According to LDA, Al2AsPO8 (P222) has a calculated E_g^dir of 3.470 eV.
At the PBE level, Hf2WC3 (I4/mmm) shows a N(E) within ~0.2 eV of E_F of 0.354 states/eV per atom.
At the PBEsol level, Ni4AuCuSn2 (Amm2) shows a ΔH_f of -0.1 eV/atom.
According to PBEsol, Ni4InGe (P-6m2) has an atomic volume of 12 Å^3/atom.
According to LDA, WNbGe2Si2 (Amm2) has an atomic volume of 15 Å^3/atom.
According to rSCAN, CsPt2S3 (R-3m) (remark: doubtful: it includes the strain energy of another functional's geometry) has a ΔH_f of -0.8 eV/atom.
At the PBE level, Pt4GeSi3 (Pm) shows a minimum first-shell coordination distance d_min of Pt of 2.419 angstrom and a maximum first-shell bond length around platinum of 3.034 angstrom.
According to vdW-DF-C09, MgZn2O3 (P3m1) (-1.5% (0001) biaxial strain) has a calculated bandgap of 1.3 eV. When MgZn2O3 (alloy, P63mc) is measured, the band gap is 3.99 eV (film, optical transmission).